Simulation summary

Hf2ZnGa (space group Amm2) by r2SCAN+SOC (remark: doubtful: it includes the strain energy of another functional's geometry) -> E$_f$ -0.40 eV/atom
TiNH (space group #216), sheared by +3% between the [001] and [110] axes by HSE03 (remark: without LO-TO splitting) -> highest optical phonon frequency at Γ 1232 cm^-1
Ta$_3$Nb$_3$As$_3$Sb$_2$P (space group #5), -1.5% equibiaxial strain in (001) by r2SCAN -> energy difference ΔE with respect to the unstrained lattice 10.19 meV per atom, ⟨σ$_∥$⟩ (tension positive) -6.092 GPa
Ti$_2$V$_2$CN (space group #44) by r2SCAN -> electron-phonon coupling strength λ 0.313, electronic MFP λ$_e$ (T = 300 K) 5.253 nm
In$_4$Ga$_2$P$_3$As$_3$ (space group #156), under 1 GPa by HSE06 -> ΔV/V -1.435 %
Hf2Rh (space group P-3m1) by MS1 -> E$_f$ -0.47 eV/atom [expt.: Hf2Rh (Fd-3m): formation enthalpy -201 kJ/mol (give or take 0.016)]
Ge2BiAsTe5 (space group Cm) by MACE-MPA-0 (machine-learned potential) -> cell volume per atom 31.9 Å^3/atom
AgHfZn$_4$ intermetallic (space group #191), lattice fixed to that of MgHfZn$_4$ by PBEsol -> D(E) averaged from about 0.2 eV below to about 0.2 eV above E$_F$ 0.395 states/eV per atom, Drude ħω_p (rms average over x, y and z) 5.578 eV, Drude ħω_p (ab-plane component) 4.988 eV, ħω_p,c 6.602 eV, ⟨ρλ⟩ (orientational average) 11.73 10⁻¹⁶ Ω m², (ρλ)_ab 14.00 10⁻¹⁶ Ω m²
Ta$_5$V intermetallic (space group #65), (010) biaxial strain, ε$_∥$ = +2.25%, ε$_⊥$ = 0 by WC -> D(E) averaged from about 0.2 eV below to about 0.2 eV above E$_F$ 1.538 states/eV per atom
LuScTe2BrCl (space group Pmm2) by rVV10 -> frequency of the lowest Γ-point optical mode (negative values denote imaginary frequencies) 46.97 cm^-1
VNb2CN2 (space group I4/mmm) by r2SCAN-L -> cell volume per atom 10.5 Å^3/atom
Sr3PbO4 (space group Amm2), +4.5% biaxial strain in the (100) plane, other dimensions held by r2SCAN -> energy difference ΔE with respect to the unstrained lattice 36.16 meV per atom, ⟨σ$_∥$⟩ (tension positive) 6.295 GPa
La2InNiB2N2 (space group P-4m2, tetragonal) by PBEsol -> E$_f$ -0.85 eV/atom
Sr$_2$CuZnO$_4$ (strontium copper zinc oxide) (space group #123) by PBEsol -> frequency of the lowest Γ-point optical mode (negative values denote imaginary frequencies) 59.15 cm^-1
MgPb$_2$ZnTe$_4$ (magnesium lead zinc telluride) (space group #160) by MACE-MPA-0 (machine-learned potential) -> E$_f$ -0.45 eV/atom
Mo$_2$CoB$_2$ (molybdenum cobalt boride) (space group #71), +0.5% equibiaxial strain in (001) by HISS -> computed electronic band gap 0.00 eV
TaTi$_3$Co$_2$ intermetallic (space group #42) by EAM (force field) (remark: doubtful: it relaxed to a cell whose proportions differ from the given one's by over 8%) -> largest normal-mode wavenumber at the simulation cell's Brillouin-zone center 335.2 cm^-1, ΔH$_{mix}$ relative to Ta$_2$Co (I4/mcm) and Ti$_2$Co (I4/mcm) 60.84 meV per atom
InSbS4 (space group P2/m), -0.5% uniaxial strain along [010] by MACE-MPA-0+D3(BJ) (machine-learned potential) (remark: doubtful: it relaxed to a cell whose proportions differ from the given one's by over 8%) -> frequency of the lowest Γ-point optical mode (negative values denote imaginary frequencies) 74.50 cm^-1
Mg$_2$Ag$_2$Ga$_2$Se$_3$S$_3$ (space group #1) by r2SCAN+D3(BJ) -> hole eff. mass (directional harmonic avg.) 0.985 mₑ, ΔH$_{mix}$ relative to MgAgGaSe$_3$ (Cm) and MgAgGaS$_3$ (Cm) 4.263 meV per atom
anatase titanium dioxide, +1.6% strain applied along the [001] axis by r2SCAN (remark: doubtful: two programs disagree under PBEsol) -> κ$_{ph}$(300 K) perpendicular to the c axis 11.39 W/mK [expt.: TiO2 (I41/amd): thermal conductivity 13.9 W/(m K) (film, 345 nm, in the basal plane, 295 K, beam-offset time-domain thermoreflectance)]
ordered Sn$_{0.5}$Ge$_{1.5}$C (space group #156) by HSE06 -> computed electronic band gap 0.00 eV
CaMgZn$_2$Al intermetallic (space group #119), -0.75% equibiaxial strain in (001) by r2SCAN -> out-of-plane strain normal to (001) 0.623 %
ordered Cd$_{0.2}$Hg$_{0.8}$Te (space group #160) by r2SCAN -> lattice parameter a 4.650 Å, length of lattice vector c 56.83 Å, ρ$_{calc}$ 7.269 g/cm^3, average nearest-neighbour interatomic distance 2.844 Å
Ti2Cu2Si2AsP (space group P4mm) by HISS+SOC -> cell volume per atom 13.9 Å^3/atom